Calculated properties

TPSS predicts that Sn2LaKO6 (space group No. 121) has a calculated band-gap energy of 1.94 eV.
DFT (PBEsol) predicts that the CoRh8 (001) surface (space group No. 139) (t_film = 3.7 Å) (remark: not the ground state) has an electron work function of 5.23 eV.
DFT (PBEsol) predicts that ZnCd3S4 (space group No. 160) has a calculated Eg (direct) of 1.105 eV.
r²SCAN+D3(BJ)-ATM gives the GaIn3P4 (100) surface (space group No. 121) (t_film = 11.5 Å) a calculated Eg (direct) of 1.495 eV. In the lab, In0.75Ga0.25P (P63mc) shows a band gap of 1.6 eV (nanostructure, 10 K, photoluminescence assigned to band-to-band emission).
r²SCAN+SOC gives the neutral point defect Va_{V} in V4ZrHf (space group No. 216) (24-atom host supercell, chemical potentials taken from the elemental phases) (remark: doubtful: it includes the strain energy of another functional's geometry) a defect formation enthalpy ΔHf of 1.99 eV.
TASK gives the (010) surface of Au2GaTe3 (space group Cc) (13.1 Å film) an electron work function of 4.97 eV.
r²SCAN+D3(BJ) gives an atomically thin sheet of antimony telluride (Sb2Te3) (space group No. 164) (1 layer thick) an ionization potential (IP) of 5.07 eV.
DFT (PBEsol) predicts that Sn4InCu2Au (space group No. 164) has a K0 of 75 GPa.
HSE06 hybrid DFT gives the Al3RhRu3Ti (110) surface (space group No. 99) (t_film = 8.5 Å) an average DOS within approximately ±0.2 eV of the Fermi level of 0.360 states/eV per atom.
HSE06 hybrid DFT predicts that Mg2Ge3O8 (space group C2/m) (remark: doubtful) has a harmonic average of the effective mass of holes over crystal directions of 2.398 mₑ.
DFT-LDA predicts that the neutral point defect Sc_{Ga} (site 2 of 3) in Ga3PdSc4 (space group No. 25) (calculated in a cell of 32 atoms) has an average DOS within approximately ±0.4 eV of the Fermi level of 0.874 states/eV per atom.
r2SCAN meta-GGA gives the Al2Fe3Si (10-10) surface (space group No. 194) (t_film = 8.3 Å) a surface energy per unit area of 1.92 J m⁻².